When SiSn in R-3m is calculated with r2SCAN+SOC, the volume is 27.0 Å³/atom.
When MgZn4Se3Te2 in R3m (+1% biaxial strain in the (0001) plane) is calculated with DFT (PBEsol), the volume is 25.7 Å³/atom.
When SrCa2PbTeSe3 in Pm, #6 is calculated with DFT (r2SCAN), the volume is 29.8 Å³/atom.
We ran HSE06+D3(BJ) on GaSnSe3 in P-31m, #162 and found that its volume is 24.5 Å³/atom.
We ran PET-OMat-S (machine-learned potential) on Ca6PtO8 in Fm-3m, #225 and found that its volume is 14.4 Å³/atom.
We ran DFT (r2SCAN) on MgSiN2 in P3m1, #156 and found that its volume is 10.8 Å³/atom.
When KIrS2 in P-3m1, #164 is calculated with DFT (PBEsol), the volume is 19.9 Å³/atom.
When RuAl2 in P4/mmm, #123 is calculated with DFT (PBEsol), the volume is 16.6 Å³/atom.
We ran PET-OMat-S (machine-learned potential) on ordered K2RbAu2Br0.5Cl0.5 in I-4m2, #119 and found that its volume is 33.4 Å³/atom.
We ran mBEEF on Fe2TaGe in Fm-3m, #225 and found that its volume is 12.5 Å³/atom.
We ran optB88-vdW on Sc2B2O4SeS in Cm and found that its volume is 16.4 Å³/atom.
When Na3InI5Cl in P1, #1 is calculated with DFT (PBEsol), the volume is 35.0 Å³/atom.
When Mo3Co in Pm-3n, #223 is calculated with r2SCAN+rVV10, the volume is 14.4 Å³/atom.
We ran DFT (PBEsol) on ordered LaMn2Al1.5Ga0.5C in I4mm, #107 and found that its volume is 14.6 Å³/atom.
When Cd2Mg3S2Te3 in R3m (+2% biaxial strain in the (0001) plane) is calculated with DFT (r2SCAN), the volume is 30.7 Å³/atom.
We ran PET-MAD-S 1.6 (machine-learned potential) on TiOs2Si in Fm-3m, #225 and found that its volume is 13.5 Å³/atom.
We ran DFT (PBEsol) on Be4S3O in P-43m, #215 and found that its volume is 12.1 Å³/atom.
We ran DFT (PBEsol) on AgCuIn2SeSTe2 in P1 and found that its volume is 27.4 Å³/atom.
When CdI2-type SiS2 is calculated with r2SCAN+D3(BJ), the volume is 18.0 Å³/atom. In experiments on SiS2 (I-42d), the volume is 21.34 Å³/atom (diffraction).
We ran SevenNet-l3i5 (machine-learned potential) on CsK2Br3 in I4/mmm, #139 and found that its volume is 42.8 Å³/atom.
When ordered Zn0.5Cd0.5Se0.5Te0.5 in R3m, #160 is calculated with PET-MAD-S 1.6 (machine-learned potential), the volume is 28.7 Å³/atom.
We ran r2SCAN+rVV10 on kotulskite (PdTe) in P63/mmc, #194 and found that its volume is 21.5 Å³/atom. Experimentally, it has a volume of 21.17 Å³/atom (diffraction).
We ran vdW-DF2 on scheelite-type LuVO4 in I41/a and found that its volume is 12.2 Å³/atom. Experiment gives LuVO4 (I41/amd) a volume of 12.80 Å³/atom (298 K, diffraction).
We ran hybrid DFT (HSE06) on VP in Pnma, #62 and found that its volume is 12.9 Å³/atom. When VP (P63/mmc) is measured, the volume is 13.62 Å³/atom (diffraction).
When HfNb2VC4 in I4/mmm, #139 is calculated with DFT (r2SCAN), the volume is 11.0 Å³/atom.
When Zn6SeTe5 in P3m1, #156 is calculated with r2SCAN0, the volume is 27.5 Å³/atom.
When K3LuNb2O8 in P-3m1, #164 is calculated with DFT (r2SCAN), the volume is 17.1 Å³/atom.
We ran PET-OMAD-S (machine-learned potential) on KIrTe2 in P-3m1 and found that its volume is 27.7 Å³/atom.
When TiTe4 in P4/mcc, #124 is calculated with DFT (LDA), the volume is 27.1 Å³/atom.
When Co3In2Ge in Cmmm, #65 is calculated with DFT (LDA), the volume is 13.4 Å³/atom.
When ilmenite-type ZnSiO3 (uniaxial strain ∥ [1-100]: -2.25%) is calculated with rigid-ion Morse (force field), the volume is 9.0 Å³/atom. As measured, unstrained ZnSiO3 (C2/c) has a volume of 11.05 Å³/atom (diffraction).
When KGeO6I in P312 (-1.2% uniaxial strain along [1-100]) is calculated with PBEsol0, the volume is 14.3 Å³/atom.